Task: estimate the PET-MAD-S 1.6 (machine-learned potential) result for Pt₃CuAl₂ (space group P3m1) (+1.2% isotropic strain within the (0001) plane).
Answer: V/N 15 Å³/atom

Q: What does PET-OMat-S (machine-learned potential) give for BiSbV₂O₈ (space group P2) (+4.5% isotropic strain within the (100) plane)?
A: The V/N is 20 Å³/atom.

Q: What does r2SCAN+D3(BJ)-ATM give for La3AsP (space group C2/m)?
A: The V/N is 33 Å³/atom.

Task: estimate the HSE12s result for Ca₂ZrSnN₄ (space group P2/m).
Answer: V/N 13 Å³/atom

Q: What does SevenNet-0+D3(BJ) (machine-learned potential) give for CdI2-type SiS₂?
A: The V/N is 18 Å³/atom.
As measured, SiS2 (I-42d) has a volume of 21.34 Å³/atom (diffraction).

Task: estimate the TM result for RbIF₆ (space group R3̄m).
Answer: V/N 17 Å³/atom

Task: estimate the r2SCAN+SOC result for LuNbO₄ (space group I4₁/amd) (external pressure of 6 GPa).
Answer: V/N 13 Å³/atom

Task: estimate the WC result for Al₂BP₃ (space group P3m1) (uniaxially strained by +1% along [0001]).
Answer: V/N 18 Å³/atom

Task: estimate the PBEsol result for Cu2BiAlOSe3 (space group P1) (remark: doubtful: it relaxed to a cell whose proportions differ from the given one's by over 8%).
Answer: V/N 20 Å³/atom

Q: What does r2SCAN give for CoCuPd8 (space group Cmmm) (at 6 GPa)?
A: The V/N is 14 Å³/atom.

Q: What does PBEsol give for WMn2 (space group Fd-3m)?
A: The V/N is 12 Å³/atom.

Task: estimate the r2SCAN result for ZnPb₃S₂Se₂ (space group Pmm2).
Answer: V/N 26 Å³/atom

Task: estimate the optB86b-vdW result for full-Heusler MnRh₂Sb (space group Fm3̄m).
Answer: V/N 15 Å³/atom

Task: estimate the BEEF-vdW result for L12 TiNi₃ (space group Pm3̄m).
Answer: V/N 12 Å³/atom
Experimentally, TiNi3 (P63/mmc) has a volume of 11.67 Å³/atom (diffraction).

Q: What does HSE06 give for Ca₂Ga₃Si (space group Cm)?
A: The V/N is 21 Å³/atom.

Q: What does PBEsol give for TiPtAl₅ (space group P4/mmm)?
A: The V/N is 16 Å³/atom.